Simulation summary

crystal & space group & system & theory & remark & result & experiment \\
\hline
TiAl2BaO6 & P4/mmm & - & DFT-LDA & - & calculated minimum direct band gap 0.897 eV & - \\
VMoO5 & P4/n & -2.4% biaxial strain in the (001) plane & rev-vdW-DF2 & - & strain along the (001) plane normal 1.942 % & - \\
disilver sulfide (Ag2S) & Cmcm & -1% biaxial strain in the (001) plane & MACE-MPA-0 (machine-learned potential) & doubtful: it relaxed to a cell whose proportions differ from the given one's by over 8%; without LO-TO splitting & highest Γ-point phonon frequency 318 cm-1 & - \\
hexagonal perovskite caesium magnesium chloride & - & -0.75% uniaxial strain along [0001] & DFT-LDA & - & average volume per atom 25.8 Å^3/atom & - \\
Ir2W3Ti3 & Pmm2 & - & r2SCAN meta-GGA & - & average volume per atom 15.5 Å^3/atom & - \\
Ga8Te3Se2S3 & P4mm & - & DFT-LDA & doubtful: it includes the strain energy of another functional's geometry & formation enthalpy -0.13 eV per atom & - \\
cubic caesium lead fluoride & Pm-3m & +2% biaxial strain in the (001) plane, other dimensions held & WC & without LO-TO splitting & highest Γ-point phonon frequency 188 cm-1 & - \\
Al2Cr2MoNbC2 & P3m1 & - & DFT-LDA & - & unit-cell parameter a 2.928 Å; unit-cell edge length c 12.99 Å; mass per unit volume 6.384 g/cm^3; average nearest-neighbor distance 2.162 Å & - \\
cobalt metal (Co) & Im-3m & - & DFT-LDA & - & net spin moment 1.74 μ_B/atom & saturation moment per atom 1.41 μB (bcc) \\
niobium(III) nitride (NbN) & P-62m & - & PBE+SOC & - & density of states within about 0.2 eV of the Fermi energy 0.150 states/eV per atom & - \\
platinum diarsenide (PtAs2) & P-3m1 & started as C2/m & rev-vdW-DF2 & - & average volume per atom 19.1 Å^3/atom & PtAs2 (Pa-3): volume 17.70 Å³/atom (diffraction) \\
Hf2InKO6 & P4/mmm & at 5 GPa & r2SCAN meta-GGA & - & (V − V0)/V0 -2.730 % & - \\